Cd₂Pb₂Se₃Te [P3m1] by DFT-r2SCAN → computed smallest direct gap 1.061 eV
Cd3Hg2Zn3S8 [P3m1] by DFT-HSE06 → computed smallest direct gap 1.608 eV
alpha-tetrathiafulvalene (C₆H₄S₄), pressurized to 0.5 GPa by HSE06+D3(BJ) → computed smallest direct gap 2.107 eV, hole mass (harmonic mean over directions) 1.887 m_e
Al₃NbO₇ [Pnma] by DFT-HSE06 → computed smallest direct gap 4.206 eV
Ba8Sn3GeP8 [P1], -0.8% biaxial strain in the (001) plane by DFT-HSE06 → computed smallest direct gap 0.898 eV
cubic BaTiO3 [Pm-3m], at 12 GPa by TPSS → computed smallest direct gap 2.176 eV [measured: BaTiO3 (Pm-3m) at ambient pressure: band gap 3.41 eV (thermal gap from high-temperature equilibrium conductivity (above 600 C), conductivity minimum vs PO2)]
C22H18Cl2N2Pd [P-1], at 2 GPa by DFT (LDA) → computed smallest direct gap 2.393 eV
BaCd₂P₂ [P3̄m1], biaxially strained by +3% in the (112̄0) plane by WC → computed smallest direct gap 0.326 eV [measured: unstrained BaCd2P2 (P-3m1): band gap 1.46 eV (powder, photoluminescence)]
InAl₃S₄ [P6₃mc], biaxially strained by +2% in the (0001) plane by DFT (LDA) → computed smallest direct gap 1.622 eV
Na₂HgSnS₂Te₂ [Fmm2] by HSEsol → computed smallest direct gap 0.871 eV
C₁₀O₁₀Mn₂ [C2/c] by DFT-HSE06 → computed smallest direct gap 3.842 eV
GaBN₂ [P6̄m2] by HSE12s → computed smallest direct gap 3.241 eV
Zn₂SnPbW₂O₁₂ [P3̄] by GW (G0W0@r²SCAN) → computed smallest direct gap 2.573 eV
Zn₆TiO₈ [Fm3̄m] by DFT-HSE06 → computed smallest direct gap 3.186 eV
LaBiIn2O6 [P-6m2] by r²SCANh → computed smallest direct gap 3.381 eV
scandium trichloride [P6₃/m] by LMBJ → computed smallest direct gap 4.339 eV